crystal & space group & case & experiment & functional & remark & result \\
\hline
CsBiO2 & C2/c & - & - & DFT (r2SCAN) & - & low-frequency dielectric constant 11.6 \\
HfTiMoPd intermetallic & F$\bar{4}$3m & - & - & hybrid DFT (HSE06) & - & computed bandgap energy 0.00 eV \\
MgMn$_{3}$Se$_{2}$Te$_{2}$ & P3m1 & under 8 GPa & - & hybrid DFT (HSE06) & - & net magnetic moment μ 1.72 μB per atom \\
GaTaO$_{4}$ (gallium tantalate) & I4$_{1}$md & - & - & DFT (LDA) & doubtful: it includes the strain energy of another functional's geometry & ΔE$_{f}$ -2.75 eV per atom \\
CdB$_{2}$SiO$_{6}$ & R$\bar{3}$ & - & - & MACE-MPA-0 (machine-learned potential) & - & second-order elastic constant C$_{44}$ 46.03 GPa; ν$_{H}$ 0.288; speed of sound (longitudinal, polycrystalline) 7.655 km s⁻¹; polycrystalline shear wave velocity 4.176 km s⁻¹; θ$_{D}$ from elastic constants 656.0 K \\
MgAcGeBr & R-3m & at 1 GPa & - & HSE06+D3(BJ) & - & mean atomic volume 28.6 A^3/atom \\
Y$_{2}$ScRh$_{3}$Ni$_{3}$In$_{3}$ & Imm2 & (010) plane strained biaxially by -0.5% & - & PET-OMAD-S (machine-learned potential) & - & mean atomic volume 16.5 A^3/atom \\
rocksalt sodium fluoride & - & - & a = 4.634 Å (villiaumite, rock salt, 298 K, X-ray diffraction), density 2.78 g/cm³ (villiaumite) & DFT (r2SCAN) & - & unit cell dimension a 4.582 angstrom; theoretical density 2.899 g/cm³; mean nearest-neighbour distance 2.291 angstrom; minimum distance from F to its nearest neighbors 2.291 angstrom; largest F–ligand distance in the first coordination shell 2.291 angstrom \\
ordered Mg$_{0.75}$Cd$_{0.25}$O & C2/m & - & - & DFT (r2SCAN) & - & theoretical density 5.015 g/cm³; mean nearest-neighbour distance 2.112 angstrom; unit cell dimension a 10.22 angstrom; cell parameter along the b axis 3.062 angstrom; lattice parameter c 5.358 angstrom; interaxial angle β in the conventional cell 100.1 degrees \\
LaAl$_{4}$AgS$_{8}$ (lanthanum aluminum silver sulfide) & R3m & - & - & DFT (PBEsol) & - & second-order elastic constant C$_{13}$ 40.20 GPa; second-order elastic constant C$_{33}$ 131.1 GPa; second-order elastic constant C$_{44}$ 25.25 GPa; ν$_{H}$ 0.288; speed of sound (longitudinal, polycrystalline) 5.773 km s⁻¹; polycrystalline shear wave velocity 3.150 km s⁻¹ \\
ZrNH & F$\bar{4}$3m & - & - & DFT (r2SCAN) & - & computed minimum direct energy gap 2.270 eV \\
Ta$_{6}$NiPt intermetallic & Pm$\bar{3}$ & - & - & DFT (r2SCAN) & - & mean atomic volume 16.7 A^3/atom \\
Rb$_{2}$PdF$_{2}$I$_{2}$ & Pmm2 & - & - & PET-MAD-S 1.6 (machine-learned potential) & - & mean atomic volume 30.8 A^3/atom \\
GdGaO$_{3}$ (gadolinium orthogallate) & R$\bar{3}$c & - & - & DFT (PBEsol) & doubtful & reciprocal of the direction-averaged inverse hole effective mass 1.830 m₀ \\
MgNi$_{2}$Sb (magnesium nickel antimonide) & Fm$\bar{3}$m & - & - & DFT (r2SCAN) & - & ΔE$_{f}$ -0.20 eV per atom \\
AgGaTe$_{2}$ (silver gallium telluride) & I$\bar{4}$2d & - & longitudinal speed of sound 2.99 km/s, Debye temperature 212 K (chalcopyrite) & DFT (PBEsol) & - & second-order elastic constant C$_{44}$ 24.33 GPa; ω$_{max}$(Γ) of the simulation cell 200.7 cm⁻¹; ν$_{H}$ 0.336; speed of sound (longitudinal, polycrystalline) 3.490 km s⁻¹; polycrystalline shear wave velocity 1.735 km s⁻¹; θ$_{D}$ from elastic constants 186.9 K \\
KC$_{2}$O$_{2}$ & C2/m & - & - & DFT (PBEsol) & - & ΔE$_{f}$ -1.09 eV per atom \\
CsRbCaClI3 & Imm2 & - & - & AM05 & doubtful: it includes the strain energy of another functional's geometry & mixing energy relative to Cs$_{2}$CaClI$_{3}$ and Rb$_{2}$CaClI$_{3}$ in the Immm structure 0.544 meV atom⁻¹ \\
ordered KMg$_{0.5}$Cd$_{0.5}$As & P$\bar{4}$m2 & - & - & DFT (PBEsol) & - & ΔE$_{f}$ -0.55 eV per atom \\
Nb$_{2}$Ru intermetallic & I4/mmm & - & - & BEEF-vdW & - & ΔE$_{f}$ -0.20 eV per atom \\
Mg$_{2}$V$_{2}$O$_{7}$ (magnesium pyrovanadate) & C2/m & - & Mg2V2O7 (triclinic, P-1): formation enthalpy -2835.9 kJ/mol (298 K) & DFT (LDA) & - & ΔE$_{f}$ -2.74 eV per atom \\
ordered Al$_{2}$S$_{2}$Te$_{0.5}$Se$_{0.5}$ & Cm & (100) plane strained biaxially by -4.5% & - & TASK & - & computed minimum direct energy gap 1.962 eV \\
Pd$_{5}$Al$_{7}$ intermetallic & I4mm & - & - & SevenNet-l3i5 (machine-learned potential) & - & mean atomic volume 17.2 A^3/atom \\
ordered In$_{0.5}$Al$_{0.5}$N & P3m1 & +1.6% [1$\bar{1}$00] uniaxial strain & - & DFT (r2SCAN) & - & average transverse strain -0.414 % \\